Calculated properties

Compound & Symmetry & System & Method & Remark & Result & observed \\
\hline
silver indium ditelluride & Pca2₁ & - & SevenNet-l3i5 (machine-learned potential) & - & G_Hill 9.48 GPa; VRH-averaged elastic modulus E 25.99 GPa; highest zone-center phonon frequency of the computed cell 180.8 cm^-1; energy difference ΔE with respect to the Pna21 ordered configuration 48.14 meV per atom; Poisson's ratio (Hill) 0.371; polycrystalline P-wave velocity 2.857 km/s & AgInTe2 (diamond-like, I-42d): longitudinal speed of sound = 3.159 km/s (ceramic, ultrasonic resonance interference) \\
Sc3Hf2TaIr6 & Cmmm & - & MACE-MPA-0 (machine-learned potential) & - & G_Hill 56.53 GPa; VRH-averaged elastic modulus E 153.0 GPa; Poisson's ratio (Hill) 0.353; polycrystalline P-wave velocity 4.092 km/s; v_t (polycrystal) 1.948 km/s; Θ_D (elastic) 253.9 K & - \\
Sr4Cr2C & I41/amd & - & SevenNet-l3i5 (machine-learned potential) & not the ground state & G_Hill 15.40 GPa; VRH-averaged elastic modulus E 37.46 GPa; elastic stiffness constant C11 50.01 GPa; elastic stiffness constant C12 13.33 GPa; elastic stiffness constant C13 15.66 GPa; elastic stiffness constant C33 22.55 GPa & - \\
BAl2N2As & P3m1 & - & PET-OMAD-S (machine-learned potential) & - & G_Hill 99.34 GPa; VRH-averaged elastic modulus E 247.2 GPa; elastic stiffness constant C11 321.0 GPa; elastic stiffness constant C12 97.39 GPa; elastic stiffness constant C13 71.33 GPa; elastic stiffness constant C33 327.9 GPa & - \\
KZnP & P-6m2 & on the lattice of RbZnP & optB88-vdW & - & G_Hill 25.06 GPa; VRH-averaged elastic modulus E 61.06 GPa; elastic stiffness constant C11 104.6 GPa; elastic stiffness constant C12 30.44 GPa; elastic stiffness constant C13 7.05 GPa & - \\
TaIr2Al5 & I4/mmm & - & PET-OMat-S (machine-learned potential) & - & G_Hill 85.35 GPa; VRH-averaged elastic modulus E 216.4 GPa; elastic stiffness constant C11 257.1 GPa; elastic stiffness constant C12 120.6 GPa; elastic stiffness constant C13 109.0 GPa; elastic stiffness constant C33 214.2 GPa & - \\
BiSb3P4Se4 & P1 & - & r²SCAN+D3(BJ) & - & G_Hill 11.64 GPa; VRH-averaged elastic modulus E 28.98 GPa; Poisson's ratio (Hill) 0.245 & - \\
Nb2 Ru1 Ta1 W4 & R-3m & - & MACE-MPA-0 (machine-learned potential) & - & G_Hill 97.59 GPa; VRH-averaged elastic modulus E 262.4 GPa; elastic stiffness constant C11 405.4 GPa; elastic stiffness constant C12 211.8 GPa; elastic stiffness constant C13 220.4 GPa; elastic stiffness constant C33 412.1 GPa & - \\
BiAlO3 & P21/m & - & GAM & - & G_Hill 36.99 GPa; VRH-averaged elastic modulus E 93.37 GPa; Poisson's ratio (Hill) 0.262; polycrystalline P-wave velocity 4.157 km/s; v_t (polycrystal) 2.360 km/s & - \\
N2 Se1 Ti2 & P6₃/mmc & - & SevenNet-l3i5 (machine-learned potential) & - & G_Hill 35.09 GPa; VRH-averaged elastic modulus E 97.72 GPa; elastic stiffness constant C11 218.1 GPa; elastic stiffness constant C12 165.6 GPa; elastic stiffness constant C13 100.3 GPa; elastic stiffness constant C33 208.9 GPa & - \\
C6 Fe1 Ge2 P6 & P-31m & - & rVV10 & - & G_Hill 11.47 GPa; VRH-averaged elastic modulus E 30.38 GPa; Poisson's ratio (Hill) 0.325; polycrystalline P-wave velocity 4.175 km/s; v_t (polycrystal) 2.127 km/s & - \\
C6 Si2 Ta3 W1 & P3m1 & - & MACE-MPA-0 (machine-learned potential) & - & G_Hill 55.45 GPa; VRH-averaged elastic modulus E 151.2 GPa; elastic stiffness constant C11 271.4 GPa; elastic stiffness constant C12 129.2 GPa; elastic stiffness constant C13 141.5 GPa; elastic stiffness constant C33 291.9 GPa & - \\
Pt1 S6 Ti2 & P-3m1 & lattice parameters set to Hf₂PtS₆ values & r²SCAN+D3(BJ) & doubtful: a control may not isolate what it is meant to, or may not be quite as described & G_Hill 23.80 GPa; VRH-averaged elastic modulus E 54.74 GPa; elastic stiffness constant C11 129.7 GPa; elastic stiffness constant C12 22.06 GPa; elastic stiffness constant C13 3.28 GPa; elastic stiffness constant C33 17.29 GPa & - \\
Ag2 Se1 Sr1 Te1 & P3m1 & - & rev-vdW-DF2 & - & G_Hill 9.93 GPa; VRH-averaged elastic modulus E 27.78 GPa; elastic stiffness constant C11 70.10 GPa; elastic stiffness constant C12 35.32 GPa; elastic stiffness constant C13 33.55 GPa & - \\
Pt1 Ru2 Ti1 & P2₁/m & - & PET-OMat-S (machine-learned potential) & - & G_Hill 103.9 GPa; VRH-averaged elastic modulus E 270.1 GPa; Poisson's ratio (Hill) 0.299; polycrystalline P-wave velocity 5.360 km/s; v_t (polycrystal) 2.868 km/s; Θ_D (elastic) 390.0 K & - \\
Co12 Fe1 Pt3 & P4/mmm & - & MACE-MPA-0 (machine-learned potential) & - & G_Hill 102.3 GPa; VRH-averaged elastic modulus E 262.4 GPa; elastic stiffness constant C11 297.1 GPa; elastic stiffness constant C12 151.7 GPa; elastic stiffness constant C13 157.7 GPa; elastic stiffness constant C33 280.9 GPa & - \\